With r²SCAN, we obtain for zinc-blende carborundum (-0.5% biaxial strain in the (111) plane) a calculated minimum vertical band gap of 5.050 eV. When unstrained SiC (3C, F-43m) is measured, the smallest direct gap is 6.0 eV (298 K).
Calculations on AlBAsSb (R3m) with r2SCAN+D3(BJ) yield a calculated minimum vertical band gap of 1.340 eV.
With HSE06@PBE, we obtain for a nanosheet of SnGeSeTe a calculated minimum vertical band gap of 1.155 eV.
Calculations on hafnium titanate (P4/nbm, tetragonal) (started as P4/nbm) with r²SCAN yield a calculated minimum vertical band gap of 3.598 eV.
Calculations on NaLaZr2O6 (Fm-3m, cubic) with HSE yield a calculated minimum vertical band gap of 4.370 eV.
With DFT-LDA, we obtain for CdZnS2 (P3m1, trigonal) (+0.5% biaxial strain in the (0001) plane) a calculated minimum vertical band gap of 1.234 eV.
With r2SCAN+D3(BJ), we obtain for double perovskite Ca2TiSiO6 (+3% biaxial strain in the (001) plane) a calculated minimum vertical band gap of 2.667 eV.
Calculations on CuGaSSe (Cc, monoclinic) (+0.75% biaxial strain in the (001) plane) with r2SCAN+rVV10 yield a calculated minimum vertical band gap of 0.643 eV. As measured, unstrained CuGaSSe (I-42d) has an optical gap of 1.92 eV (absorption).
Calculations on Be4I5Br3 (P1) with r2SCAN+rVV10 yield a calculated minimum vertical band gap of 4.866 eV.
Calculations on HfZrO4 (Pmmn) (+3% uniaxial strain along [010], other dimensions held) with HSE06@PBE yield a calculated minimum vertical band gap of 6.056 eV.
Calculations on disodium triselenide (Cmc2_1, orthorhombic) with r2SCANh yield a calculated minimum vertical band gap of 1.355 eV.
With HSE, we obtain for InScY4N6 (P-6m2, hexagonal) a calculated minimum vertical band gap of 1.802 eV.
Calculations on Li4SiGeO6 (Cm) (-1.2% uniaxial strain along [001]) with HSE06@PBE yield a calculated minimum vertical band gap of 6.461 eV.
Calculations on Ru4Ge3Si (R3, rhombohedral) (-1.5% biaxial strain in the (0001) plane) with PBE0@PBE (remark: doubtful: the step to a band edge, which was taken from another method's bands, may not hold here) yield a calculated minimum vertical band gap of 0.841 eV.
Calculations on a sheet of MoSSe (+3% biaxial strain in its plane) with DFT-LDA yield a calculated minimum vertical band gap of 1.239 eV.
Calculations on Rb3NbS4 (I-42m, tetragonal) (on the lattice of Rb3NbSe4) with HSE06@PBE yield a calculated minimum vertical band gap of 3.638 eV.
With GW (G0W0@PBE), we obtain for WZ aluminium arsenide (+2% biaxial strain in the (0001) plane) a calculated minimum vertical band gap of 2.018 eV. As measured, unstrained AlAs (F-43m) has a smallest direct gap of 3.02 eV (298 K, at zone centre).
With PBE0@PBE, we obtain for Cs3RbF4 (Cmmm) (+0.75% uniaxial strain along [100]) a calculated minimum vertical band gap of 7.990 eV.
With HSE, we obtain for Ge3Si3N8 (P-6, hexagonal) a calculated minimum vertical band gap of 4.765 eV.
With HSE06@PBE, we obtain for PbSi4C7 (P-6) (-1.5% uniaxial strain along [1-100]) a calculated minimum vertical band gap of 0.711 eV.
Calculations on a nanosheet of SbNbC2 (on the lattice of SbVC2) with HSEsol yield a calculated minimum vertical band gap of 1.906 eV.
Calculations on WMo3Se8 (P-6m2, hexagonal) (+1% biaxial strain in the (0001) plane) with PBE0@PBE yield a calculated minimum vertical band gap of 2.505 eV.
With DFT-LDA, we obtain for In4GaN5 (R-3m, rhombohedral) a calculated minimum vertical band gap of 0.397 eV. In the lab, Ga0.2In0.8N (alloy, P63mc) shows a band gap of 0.98 eV (film, 10 K, photoluminescence).
Calculations on monoclinic ZrO2 (P21/c) (-3% biaxial strain in the (001) plane) with DFT-LDA yield a calculated minimum vertical band gap of 3.832 eV. When unstrained ZrO2 (monoclinic, P21/c) is measured, the smallest direct gap is 5.3 eV (electron energy loss spectroscopy).